| Formula | Space group | System | Method | Remark | Result | measured |
|---|---|---|---|---|---|---|
| Zr5Al2C3 | R-3m | - | DFT-LDA | - | D(E) averaged from about 0.4 eV below to about 0.4 eV above EF 0.357 states/eV per atom | - |
| MgSb2O6 | P42/mnm | - | SevenNet-l3i5 (machine-learned potential) | - | modulus of rigidity (Hill average) 92.80 GPa; Hill-averaged Young's modulus 233.7 GPa; C11 218.6 GPa; C12 129.5 GPa; C13 106.1 GPa; C33 351.9 GPa | - |
| osmium dioxide | P42/mnm | (100) slab, t_film = 6.7 Å | r²SCAN+rVV10 | doubtful: it includes the strain energy of another functional's geometry | specific surface energy 2.41 J/m² | - |
| tetragonal lanthanum oxychloride | P4/nmm | (101) slab, t_film = 14.2 Å | BLYP | - | E_vac − E_CBM 1.90 eV | - |
| rock-salt strontium telluride | Fm-3m | (110) slab, t_film = 7.0 Å | PW91 | - | E_vac − E_CBM 2.78 eV | SrTe (Fm-3m): electron affinity = 2.4 eV (temperature dependence of conductivity and thermionic emission) |
| δ′-NbN | P63/mmc | (10-10) surface, 7.7 Å film | r²SCAN+rVV10 | doubtful: it includes the strain energy of another functional's geometry | specific surface energy 2.74 J/m² | - |
| P2S3 | P-1 | sheet, 2 layers | PBE0@PBE | - | ionization potential (IP) 6.44 eV | - |
| PtAu | P4/mmm | - | GGA-PBEsol | - | mixing enthalpy (reference states: Au and Pt, both in space group Fm-3m) 78.43 meV/atom | - |
| CsCl-type RuSi | Pm-3m | As substituting for Si, 1 in 16 | GGA-PBEsol | - | D(E) averaged from about 0.4 eV below to about 0.4 eV above EF 0.195 states/eV per atom | - |
| Pb3SnSe4 | R-3m | - | GGA-PBE | - | length of lattice vector a 4.369 Å; c lattice constant 42.84 Å | - |
| ordered Ge0.5Si0.5O2 | Cmmm | (010) slab, t_film = 12.3 Å | GGA-PBEsol | - | ionization potential (IP) 7.81 eV | - |
| ordered W0.5Mo0.5S1.5Te0.5 | P3m1 | Sb_W defect, 1-in-4 replacement | B3LYP | doubtful: the k-mesh, or the interpolation on it, may be too coarse | computed widest band gap in the vicinity of the Fermi level 0.595 eV; computed E_gap (HOMO-LUMO) 0.595 eV; total magnetization of the cell 0.999 μ_B; maximum atom-resolved spin moment 0.138 μ_B | - |
| TiNiSi2 | Pmm2 | In_Si defect (site 1 of 2), 1-in-16 replacement | GGA-PBEsol | doubtful: it includes the strain energy of another functional's geometry | ΔE_sub 1.30 eV | - |
| YTi2AlN4 | P-42m | - | r²SCAN | doubtful: it includes the strain energy of another functional's geometry | ΔE_mix vs. P-43m Y3AlN4 and P-43m Ti3AlN4 72.44 meV/atom | - |
| CoAgCuPd | P3m1 | - | MACE-MPA-0 (machine-learned potential) | - | cell volume per atom 15.9 Å3/atom | - |
| Heusler LiPd2Ga | Fm-3m | (110) slab, t_film = 6.3 Å | GGA-PBEsol | - | specific surface energy 1.23 J/m² | - |
| rock-salt lead(II) selenide | - | (110) slab, t_film = 4.4 Å | r²SCAN | - | computed band gap 1.87 eV | bulk PbSe (cubic, Fm-3m): band gap = 0.28 eV (direct) |
| copper indium telluride | I-42d | (110) slab, t_film = 8.7 Å | GGA-PBE | doubtful: it includes the strain energy of another functional's geometry | specific surface energy 0.27 J/m² | - |
| MnPdAs | P31m | Mn_As^× defect (next to 6 Mn and 3 Pd), 27-atom cell, μi = μi(pure element) | SCAN | doubtful: it includes the strain energy of another functional's geometry | energy of formation 2.26 eV | - |
| CdZn2O3 | P3m1 | v_Zn^× defect (site 3 of 4), 48 atoms/cell | HSE | - | total magnetization of the cell 2 μ_B; maximum atom-resolved spin moment 0.479 μ_B | - |
| CaZn2P2 | P-3m1 | Ca_Zn^× defect, 30-atom cell, μi = μi(pure element) | GGA-PBEsol | - | energy of formation -0.15 eV | - |
| ordered Al0.5In0.25Ga0.25P0.75As0.25 | Cm | - | GFN1-xTB (tight binding) | - | highest zone-center phonon frequency of the computed cell 422.2 1/cm | - |
| ScIn2AlO6 | R3 | Pb_Sc defect, 1-in-4 replacement | r²SCAN | doubtful | total magnetization of the cell 1 μ_B | - |
| tungsten dioxide | P63/mmc | free-standing 2D crystal, 2 layers thick | GGA-PBE | - | ionization potential (IP) 6.31 eV | - |